[r2SCAN+SOC] InBi4Se7 (P-3m1): calculated bandgap energy = 0.00 eV
[PBEsol] UAu2Si2 (I4/mmm): calculated bandgap energy = 0.00 eV [experiment: band gap 0 eV (a metal, no gap)]
[HSE06] β-HgS (F-43m), -2.4% [111] uniaxial strain: calculated bandgap energy = 0.40 eV [experiment: HgS (F-43m): optical gap 0.54 eV (film, absorption edge from transmission and reflection)]
[PBEsol] Pd4In3 (R-3), +2.25% [1-100] uniaxial strain, lateral dimensions fixed: calculated bandgap energy = 0.00 eV
[optB88-vdW] TaIrCo4 (F-43m): calculated bandgap energy = 0.00 eV
[HSE06] InGa2BP4 (Amm2): calculated bandgap energy = 1.11 eV
[GW (G0W0@r2SCAN)] Sn2TiPbO6 (P4mm): calculated bandgap energy = 1.86 eV
[PBEsol] Cu3SF8 (C222): calculated bandgap energy = 0.00 eV
[HSEsol] PbHg3Te4 (R3m): calculated bandgap energy = 0.52 eV
[HSE12s] MoAl5 (P6_322): calculated bandgap energy = 0.00 eV
[DD-RSH-CAM] C2Cl4N3P (Cmcm), at p = 1.5 GPa: calculated bandgap energy = 6.86 eV
[r2SCAN] FeCoNi3 (R3m), at p = 8 GPa: calculated bandgap energy = 0.00 eV